compound	symmetry	system	method	remark	average volume per atom [Å³ per atom]	experimental value
zincblende InP	-	+1.5% isotropic strain within the (111) plane	MACE-MPA-0 (machine-learned potential)	-	27	unstrained InP (F-43m): volume 25.41 Å³/atom (diffraction)
rhombohedral NaN3	-	external pressure of 9 GPa	PET-OMat-S (machine-learned potential)	-	12	-
AlB2-type VB2	P6/mmm	at 15 GPa	PET-OMAD-S (machine-learned potential)	-	7	VB2 (P6/mmm) at ambient pressure: volume 7.93 Å³/atom (295 K, diffraction)
half-Heusler ScNiSb	F-43m	+2.4% uniaxial strain along [001]	GGA-PBEsol	-	19	-
Ga-I	-	external pressure of 20 GPa	MACE-MPA-0 (machine-learned potential)	doubtful: it relaxed to a cell whose proportions differ from the given one's by over 8%	16	Ga (Cmce) at ambient pressure: volume 19.59 Å³/atom (diffraction)
TaGa3	I4/mmm	+2.4% biaxial strain in the (001) plane	PET-MAD-S 1.6 (machine-learned potential)	-	16	unstrained TaGa3 (I4/mmm): volume 16.05 Å³/atom (diffraction)
Pb3GeO8	Immm	-	GGA-PBE	-	13	-
cubic BaF2	-	-	GGA-PBE	-	21	volume 19.86 Å³/atom (diffraction)
Ti	Fm-3m	-	WC	-	17	Ti (P63/mmc): volume 17.64 Å³/atom (diffraction)
PbH2	P4_2/mnm	-	LDA	-	14	-
ZrNbMo2	Fm-3m	-	MACE-MPA-0 (machine-learned potential)	-	18	-
wurtzite AlN	P6_3mc	-	PET-MAD-S 1.6 (machine-learned potential)	-	10	volume 10.43 Å³/atom (diffraction)
NbNaN2	R-3m	-	r²SCAN	-	12	-
ScCo2Si2	I4/mmm	-	vdW-DF	-	14	-
wurtzite BeO	P6_3mc	-1.5% isotropic strain within the (0001) plane	r²SCAN	-	7	unstrained BeO (P63mc): volume 6.90 Å³/atom (diffraction)
Ru2Pt	P-3m1	-	GGA-PBE	-	14	-
NaCl-type CaS	-	external pressure of 1 GPa	SevenNet-l3i5 (machine-learned potential)	-	23	CaS (Fm-3m) at ambient pressure: volume 23.03 Å³/atom (diffraction)
CsCl-type RhIn	Pm-3m	-	GGA-PBE	-	17	volume 16.32 Å³/atom (diffraction)
Cu	Fm-3m	-1.5% biaxial strain in the (001) plane	LDA	-	11	unstrained Cu (Fm-3m): volume 11.79 Å³/atom (293 K, diffraction)
B11 AgZr	P4/nmm	external pressure of 6 GPa	r²SCAN	-	19	AgZr (P4/nmm) at ambient pressure: volume 19.85 Å³/atom (diffraction)
blue gold (In2Au)	-	external pressure of 1 GPa	optB88-vdW	-	25	In2Au (Fm-3m) at ambient pressure: volume 22.91 Å³/atom (diffraction)
Cu3Au-type PtCu3	-	-	MEAM (force field)	-	13	-
TiP-type ZrAs	P6_3/mmc	-	PET-MAD-S 1.6 (machine-learned potential)	-	21	volume 20.16 Å³/atom (diffraction)
ordered Ge0.75Si0.25	P-4m2	-1.5% isotropic strain within the (001) plane	vdW-DF-cx	-	22	-